First-principles data

According to DFT (PBEsol), bcc cobalt metal has a V/N of 10.6 Å³/atom. As measured, Co (Fm-3m) has a volume of 11.17 Å³/atom (diffraction).
According to DFT (PBEsol), orthorhombic zirconium(IV) oxide (ZrO₂) [Pbca] has a V/N of 13.2 Å³/atom. In experiments on ZrO2 (P21/c), the volume is 11.73 Å³/atom (298 K, diffraction).
At the SevenNet-0 (machine-learned potential) level, cubic strontium hafnium oxide [Pm3̄m] ([110] axis strained uniaxially by -1.6%) shows a V/N of 14.1 Å³/atom.
At the PBE+D4 level, Ga4AsP3 [P-43m] shows a V/N of 20.8 Å³/atom.
According to TPSS, monoclinic Sn₅Si₆ [C2/c] (at a pressure of 8 GPa) has a V/N of 19.5 Å³/atom.
At the DFT (PBEsol) level, rhombohedral manganese metagermanate (MnGeO₃) [R3c] (at a pressure of 10 GPa) (remark: not the ground state) shows a V/N of 9.5 Å³/atom. In experiments on MnGeO3 (Pbca) at ambient pressure, the volume is 12.20 Å³/atom (diffraction).
At the DFT (LDA) level, MnP-type nickel monogermanide shows a V/N of 12.7 Å³/atom. In experiments on NiGe (Pnma), the volume is 13.40 Å³/atom (diffraction).
According to PET-OMat-S (machine-learned potential), monoclinic Ti₂Ni₂GeSi₃ [Pm] (biaxial ε∥ = +1%, (001) plane) has a V/N of 14.2 Å³/atom.
According to GFN1-xTB (tight binding), monoclinic ordered Ga₁.₅Al₀.₅O₃ [Cm] ([010] axis strained uniaxially by -2%) has a V/N of 11.0 Å³/atom.
According to DFT (PBE), NbRe [Cmmm] has a V/N of 16.3 Å³/atom.
According to PBE+D3, rhombohedral K₄CdAs₂ [R3̄m] has a V/N of 38.8 Å³/atom. Experiment gives it a volume of 38.42 Å³/atom (diffraction).
At the DFT (PBE) level, tetragonal Mg₇MnAs₄ [P4̄2m] shows a V/N of 23.0 Å³/atom.
According to SevenNet-l3i5 (machine-learned potential), CuAuRe2O8 [I-4] has a V/N of 13.9 Å³/atom.
At the PET-MAD-S 1.6 (machine-learned potential) level, monoclinic RuRhAl₂ [P2/m] shows a V/N of 13.3 Å³/atom.
At the SevenNet-0+D3(BJ) (machine-learned potential) level, orthorhombic Pt₃Ta₂Se₈ [Pbam] shows a V/N of 21.0 Å³/atom.
At the DFT (r2SCAN) level, O3-potassium chromium disulfide (alternating spin-up and spin-down (101̄0) planes) shows a V/N of 20.3 Å³/atom. Experimentally, KCrS2 (R-3m) has a volume of 19.99 Å³/atom (diffraction).